Simulation summary

Experiment gives CoSi2 (C1, Fm-3m) at ambient pressure a = 5.35 Å. Experiment gives CoSi2 (cubic, Fm-3m) at ambient pressure a density of 4.95 g/cm³.
Task: estimate the r²SCAN result for fluorite-type CoSi2 (Fm-3m) (at 5 GPa).
Answer: lattice constant a 5.272 Å, density 5.219 g/cm³, mean distance to the nearest neighbour 2.283 Å, shortest distance from Si to its first shell of neighbours 2.283 Å, longest distance from Si to its first shell of neighbours 2.283 Å and change in volume -2.349 %

Q: What does MACE-MPA-0 (machine-learned potential) give for MnO2 (Pnnm) (uniaxial strain ∥ [001]: +3%, transverse dimensions constant)?
A: The energy relative to the unstrained cell is 8.663 meV/atom and the uniaxial stress, positive in tension is 9.142 GPa.

Q: What does GGA-PBEsol give for SrTaNO2 (Ama2)?
A: The volume is 12.9 Å³/atom.

Q: What does SevenNet-l3i5 (machine-learned potential) give for Ti7NiSi8 (Pm)?
A: The lowest optical phonon at the zone centre (negative if imaginary) is 103.6 cm⁻¹.

Q: What does GGA-PBEsol give for InGaS2 (Pmn2_1)?
A: The lowest optical phonon at the zone centre (negative if imaginary) is 49.62 cm⁻¹, the mean electronic relative permittivity is 9.955 and the long-wavelength refractive index (mean over directions) is 3.155.

Task: estimate the revTPSS result for Mg5S3Se2 (I-4m2) (remark: doubtful).
Answer: hole mass (harmonic mean over directions) 1.181 m_e

Q: What does LDA give for TaPtS2Se2 (C2/m)?
A: The volume is 19.6 Å³/atom.

Task: estimate the r2SCAN+D4 result for Zn6P3As (R-3m).
Answer: calculated band gap 0.00 eV

Task: estimate the rigid-ion Morse (force field) result for Sn2SiGeO8 (Pmmm) (+0.5% uniaxial strain along [100]).
Answer: energy relative to the unstrained cell 0.295 meV/atom and uniaxial stress, positive in tension 1.815 GPa

Q: What does PET-OMat-S (machine-learned potential) give for Hg2ZnTe3 (C2)?
A: The bulk modulus is 17 GPa.

Task: estimate the PET-OMAD-S (machine-learned potential) result for Fe (Fm-3m) (+1.6% equibiaxial strain in (001), other strain components zero).
Answer: energy relative to the unstrained cell 10.02 meV/atom and mean in-plane stress, positive in tension 9.874 GPa

In the lab, FeB (Pnma) shows an ordered moment of 1.1 μB (for Fe, 4 K, magnetisation).
Task: estimate the GGA-PBEsol result for FeB (Pnma).
Answer: density of states within about 0.2 eV of the Fermi level 0.793 states/eV per atom, spin polarisation near the Fermi level -76.73 % and largest spin moment on one atom 1.165 μB

Task: estimate the AM05 result for MnCoNi2 (F-43m).
Answer: formation energy 0.11 eV/atom

Task: estimate the GGA-PBEsol result for Sc2InGaSe6 (R3) ((0001) biaxial strain, ε = -2%).
Answer: calculated band gap 0.22 eV

In the lab, Li (Im-3m) shows a plasma energy of 6.4 eV (by fitting optical data).
Q: What does BLYP give for Li (Im-3m)?
A: The density of states within about 0.2 eV of the Fermi level is 0.478 states/eV per atom, the mean Fermi velocity is 8.318 10⁵ m/s, the Drude plasma energy (mean over directions) is 6.776 eV and the resistivity times mean free path, ρλ (mean over directions) is 9.242 10⁻¹⁶ Ω m².

Q: What does PET-MAD-S 1.6 (machine-learned potential) give for TaSi4C5 (R3m)?
A: The bulk modulus is 206 GPa.

Task: estimate the GGA-PBEsol result for BAl2AsSb2 (Cm).
Answer: volume 23.0 Å³/atom

Task: estimate the r²SCAN result for monoclinic ZrO2 (uniaxial strain ∥ [010]: +2%, transverse dimensions constant) (remark: doubtful: it includes the strain energy of another functional's geometry).
Answer: energy relative to the unstrained cell 1.035 meV/atom

Task: estimate the r²SCAN result for CoAl7 (Pmmm).
Answer: density of states within about 0.2 eV of the Fermi level 0.326 states/eV per atom

Q: What does r²SCAN give for YCuOS (Pmm2) ((001) biaxial strain, ε = +1.6%)?
A: The volume is 17.3 Å³/atom.

Q: What does HSE06@PBE give for Cs3AuS (P6_3/mmc)?
A: The calculated band gap is 2.67 eV.

Task: estimate the GGA-PBEsol result for MnNiP (P-62m).
Answer: volume 10.9 Å³/atom

Experimentally, AlN (F-43m) has a highest zone-centre phonon of 646 cm⁻¹ (film, infrared spectroscopic ellipsometry).
Q: What does GGA-PBE give for cubic AlN (F-43m) (remark: without LO-TO splitting)?
A: The highest zone-center phonon is 635 cm-1.

Q: What does r²SCAN give for TaNbO4 (Cmmm) (at 10 gigapascals)?
A: The lattice constant a is 6.917 Å, the lattice constant b is 6.927 Å, the lattice constant c is 2.851 Å, the density is 8.214 g/cm³, the mean distance to the nearest neighbour is 1.984 Å and the shortest distance from Nb to its first shell of neighbours is 1.997 Å.